{"formula": "monoclinic Cu2SiS3", "sg": "Cc", "case": "(010) surface, 16.6 Å film", "xc": "HSEsol", "calculated smallest direct gap [eV]": 2.026, "experiment": "bulk Cu2SiS3 (Cc): band gap 2.56 eV (powder)"}
{"formula": "ZnGeN2", "sg": "I-42d", "case": "(110) surface, 9.6 Å film", "xc": "HSE06", "calculated smallest direct gap [eV]": 2.758, "experiment": "bulk ZnGeN2 (Pna21): band gap 3.3 eV (approximate value)"}
{"formula": "trigonal ordered Hg0.25Zn0.75S", "sg": "P3m1, #156", "xc": "LDA", "calculated smallest direct gap [eV]": 0.618}
{"formula": "tetragonal ordered InAs0.2Sb0.8", "sg": "I-4, #82", "xc": "HSE06", "calculated smallest direct gap [eV]": 0.269}
{"formula": "rhombohedral ThOHCl", "sg": "R-3m, #166", "case": "freestanding sheet, layer count 2", "xc": "rVV10", "calculated smallest direct gap [eV]": 3.958}
{"formula": "Ba2InO3Br", "sg": "P4/nmm", "case": "(100) surface, 6.4 Å film", "xc": "N12-SX", "calculated smallest direct gap [eV]": 2.463}
{"formula": "monoclinic Ga2SeTe2", "sg": "Cc, #9", "case": "(010) face, 10.5 Å thick", "xc": "LDA", "calculated smallest direct gap [eV]": 0.822, "experiment": "bulk Ga2SeTe2 (defect zincblende with ordered vacancy planes, F-43m): band gap 1.22 eV (optical transmission and reflectance)"}
{"formula": "cubic PtSbAs", "sg": "P213, #198", "case": "(001) face, 6.2 Å thick", "xc": "GW (G₀W₀@r²SCAN)", "calculated smallest direct gap [eV]": 0.930}
{"formula": "tetragonal In2GaP2Sb", "sg": "I-4m2, #119", "case": "(100) face, 8.4 Å thick", "xc": "PBEsol", "calculated smallest direct gap [eV]": 0.470}
{"formula": "rhombohedral SrCaNF", "sg": "R3m, #160", "case": "(11-20) face, 7.2 Å thick", "xc": "HSE06", "calculated smallest direct gap [eV]": 1.426}
{"formula": "RbZnI3", "sg": "C2/m", "case": "(001) surface, 11.7 Å film", "xc": "HSEsol", "calculated smallest direct gap [eV]": 4.389}
{"formula": "4H-AgI", "sg": "P63mc, #186", "case": "freestanding sheet, layer count 2", "xc": "HISS", "calculated smallest direct gap [eV]": 3.291, "hole mass (harmonic mean over directions) [m_e]": 0.521, "experiment": "bulk AgI (wurtzite, P63mc): band gap 2.8 eV (300 K)"}
{"formula": "tetragonal Ga4GeSb2Te", "sg": "I-42m, #121", "case": "(100) face, 6.0 Å thick", "xc": "r2SCAN", "calculated smallest direct gap [eV]": 0.254}
{"formula": "LiLa2O3H", "sg": "Immm", "case": "(010) surface, 9.3 Å film", "xc": "HSE06", "calculated smallest direct gap [eV]": 2.945}
{"formula": "tetragonal ordered Mg0.8Zn0.2Se", "sg": "I-4m2, #119", "xc": "HSE06", "calculated smallest direct gap [eV]": 3.273}
{"formula": "rhombohedral ScCuOS", "sg": "R-3m, #166", "case": "(11-20) face, 9.0 Å thick", "xc": "HSE06", "calculated smallest direct gap [eV]": 2.222}
{"formula": "tetragonal Zn5SSe2Te2", "sg": "I-4m2, #119", "case": "(100) face, 6.1 Å thick", "xc": "HISS+SOC", "calculated smallest direct gap [eV]": 2.639}
{"formula": "orthorhombic Pb4SnSe5", "sg": "Immm, #71", "case": "(100) face, 4.3 Å thick", "xc": "AM05", "calculated smallest direct gap [eV]": 1.501}
{"formula": "Mg2SSe", "sg": "Pmmn", "case": "(100) surface, 5.6 Å film", "xc": "HSE06@PBE", "calculated smallest direct gap [eV]": 1.400}
{"formula": "Sr2SbBr", "sg": "R-3m", "xc": "PBEsol", "calculated smallest direct gap [eV]": 0.932}
{"formula": "monoclinic Pb4SSeTe2", "sg": "Cm, #8", "case": "(010) face, 11.0 Å thick", "xc": "HSE06", "calculated smallest direct gap [eV]": 1.174}
{"formula": "TlCdInBr6", "case": "(11-20) film, about 10 Å thick, with Cl for the outermost Br", "xc": "r2SCAN", "calculated smallest direct gap [eV]": 3.369}
{"formula": "orthorhombic FrGaP", "sg": "Immm, #71", "case": "(100) face, 7.7 Å thick", "xc": "HSE06", "calculated smallest direct gap [eV]": 0.581}
{"formula": "rhombohedral Ba2AuO2I", "sg": "R-3m, #166", "case": "(11-20) face, 10.8 Å thick", "xc": "revTPSS", "calculated smallest direct gap [eV]": 2.089}